crystal, symmetry, method, result, observed
RbCuBr2, I4/mcm, r²SCAN+rVV10, volumetric mass density 4.04 g cm⁻³; energy relative to competing phases 43 meV/atom; E_coh per atom 3.11 eV/atom, -
scheelite-type barium molybdate(VI), I4_1/a, DFT-PBE, bulk modulus B 55 GPa, "bulk modulus 56 GPa (scheelite, high-pressure synchrotron powder X-ray diffraction)"
UCuSi, P6_3/mmc, DFT-r2SCAN, formation energy per atom -0.35 eV/atom, -
GaGeBr5, P-1, r²SCAN+D4, lowest zone-center optical phonon frequency 26 cm-1; highest phonon frequency at Γ with the non-analytical term correction 319 cm-1, -
copper(II) metasilicate, Pmma, r²SCAN+D4, "highest magnetic moment on any atom 0.71 μ_B; volume magnetization μ0M 0.00 T; lowest energy among non-FM spin configurations, referenced to FM -2.3 meV per magnetic atom", -
Nb5S8, R3m, DFT-PBE, magnetic moment 0.08 μB per atom, -
Pt2In3, P63/mmc, DFT-r2SCAN, cell volume per atom 21.5 Å^3/atom, -
K3AuH5, I4/mcm, DFT-PBEsol, H Bader charge -0.35 e, -